DFT results

1. KMgBi (space group P4/nmm), pressurized to 8 GPa: GW (G₀W₀@r²SCAN) calculated energy band gap 2.17 eV [experiment: KMgBi (P4/nmm) at ambient pressure: band gap = 0.02 eV (single crystal, 5.2 K, scanning tunnelling spectroscopy)]
2. AlN (space group P4_2/mnm): r2SCAN meta-GGA ΔH_f -1.66 eV atom⁻¹ [experiment: AlN (wurtzite, P63mc): formation enthalpy = -318.4 kJ/mol, or -1.65 eV/atom (300 K)]
3. SnPbGe2 (space group Pmc2_1), (001) plane strained biaxially by +0.8%: r2SCAN meta-GGA average DOS within approximately ±0.2 eV of the Fermi level 0.065 states/eV per atom, strain energy per atom 1.334 meV/atom, average in-plane stress (σ_xx + σ_yy)/2 (tensile > 0) 0.887 GPa
4. Cr2MoVN4 (space group P3m1), (0001) plane strained biaxially by +2.4%: TM average DOS within approximately ±0.2 eV of the Fermi level 0.566 states/eV per atom, strain energy per atom 20.40 meV/atom, average in-plane stress (σ_xx + σ_yy)/2 (tensile > 0) 15.32 GPa
5. Sr2CaZr3N6 (space group C2/m): GGA-PBEsol ΔH_f -1.52 eV atom⁻¹
6. SnGeSi4 (space group I-4m2), (001) plane strained biaxially by -0.75%: PET-OMat-S (machine-learned potential) strain energy per atom 1.038 meV/atom, average in-plane stress (σ_xx + σ_yy)/2 (tensile > 0) -0.970 GPa
7. Ba2TiGeO6 (space group Fm-3m): OFR2 atomic volume 12.2 Å^3/atom
8. TaNi4Cu (space group F-43m): MACE-MPA-0 (machine-learned potential) lowest optical-branch frequency at the BZ center (negative for an imaginary mode) 74.04 1/cm